Calculations on Hf2Zr3Ti2N7 (C2/m) (uniaxial [001] strain of -1%) with DFT-PBEsol yield a volume of 11.0 Å3/atom.
Calculations on GaAl2N3 (P3m1) (-0.75% equibiaxial strain in (10-10)) with DFT-PBEsol yield an average electron effective mass of 0.38 m0.
Calculations on BaTiSi3O9 (P-6c2) with MACE-MPA-0 (machine-learned potential) yield a ΔHf of -3.11 eV/atom.
With PET-OMat-S (machine-learned potential), we obtain for RuNiGe2 (P2_1) (-2.4% equibiaxial strain in (010)) a strain-induced change in total energy of 9.487 meV per atom and an average of the two in-plane principal stresses (tension taken as positive) of -4.567 GPa.
With DFT-PBE, we obtain for A-La2O3 (remark: without LO-TO splitting) a highest-frequency Γ mode without LO–TO splitting of 427 cm^-1. As measured, it has a highest zone-centre phonon of 408 cm⁻¹ (single crystal, Raman spectroscopy).
Calculations on a sheet of NbS2 with DFT-PBE yield a density of states within about 0.2 eV of the Fermi energy of 0.888 states/eV per atom.
With DFT-PBE, we obtain for Mg3N2O8 (P2_1/c) (uniaxial [001] strain of -2%) a directionally averaged hole effective mass (harmonic mean) of 6.189 m0, a strain-induced change in total energy of 1.840 meV per atom and a uniaxial tensile stress (negative in compression) of -2.336 GPa.
Calculations on 4H-SiC (+1.5% equibiaxial strain in (0001)) with GW (G0W0 from PBE) yield a computed Eg of 3.00 eV. Measurements on unstrained SiC (4H, P63mc) find a band gap of 3.2 eV (scanning tunnelling spectroscopy).
With DFT-PBE, we obtain for Mg2TiSiO6 (R3) an average electron effective mass of 2.16 m0.
With rev-vdW-DF2, we obtain for Sn3GeO4 (Cm) an average electron effective mass of 0.28 m0.
With SevenNet-l3i5+D3(BJ) (machine-learned potential), we obtain for HfSnS4 (P2/m) a volume of 22.1 Å3/atom.
With HSE06@PBE, we obtain for SnSrZr2O6 (Amm2) a computed Eg of 4.41 eV.
Calculations on GdMoC2 (Pnma) with PBE+U yield a ΔHf of -0.19 eV/atom.
With rev-vdW-DF2, we obtain for BaPbSn2O6 (Amm2) (+1.6% biaxial strain in the (001) plane) a volume of 14.5 Å3/atom.
With GW (G0W0 from PBE), we obtain for vacancy-ordered double perovskite Cs2PdBr6 (Fm-3m) a computed Eg of 2.35 eV. Measurements on it find a band gap of 1.6 eV (indirect).
With DFT (LDA), we obtain for 4H-Ge (+1.12% shear, axes [1-100] and [0001]) a lowest zone-centre optic mode frequency (negative when imaginary) of 49.91 cm^-1.
With SCAN, we obtain for Mn2ReCSn (P4/mmm) (+0.5% biaxial strain in the (001) plane) a density of states within about 0.2 eV of the Fermi energy of 0.575 states/eV per atom, a degree of spin polarisation around EF of -69.64 % and a largest single-site spin moment (m_max) of 2.841 Bohr magnetons.
With DFT (LDA), we obtain for SrHfFe2Ga10 (Pmmm) a density of states within about 0.4 eV of the Fermi energy of 0.420 states/eV per atom.
With DFT-PBEsol, we obtain for Mn2CoNi (Pmmm) (-0.5% equibiaxial strain in (001)) an a-axis lattice constant of 2.440 Å, a b of 3.494 Å, a length of lattice vector c of 4.923 Å, a density of 8.998 g cm⁻³, a mean nearest-neighbor separation of 2.431 Å and a smallest first-neighbour distance of nickel of 2.440 Å.
With DFT (LDA), we obtain for a sheet of PbSnO2 (+0.5% uniaxial strain in its plane, at right angles to a shortest lattice vector) an electron affinity χ of 2.49 eV.
Calculations on In4Sb3P (P-43m) (+0.75% uniaxial strain along [110]) with DFT (LDA) yield a lowest zone-centre optic mode frequency (negative when imaginary) of 41.25 cm^-1.
Calculations on Pb2TiSnO6 (Pmm2) (+5.4% shear, axes [010] and [001]) with LDA+U (remark: doubtful) yield a directionally averaged hole effective mass (harmonic mean) of 0.706 m0.
Calculations on B1 YN with DFT-PBE yield a Poisson's ratio (Voigt–Reuss–Hill average) of 0.197, a polycrystalline longitudinal sound velocity of 7.436 km/s, an aggregate shear-wave velocity VS of 4.567 km/s and a Debye temperature derived from elastic moduli of 612.0 K.
With DFT-PBE, we obtain for WMoN2 (P6_3/mmc) (uniaxial [0001] strain of +0.75%) a density of states within about 0.2 eV of the Fermi energy of 0.366 states/eV per atom.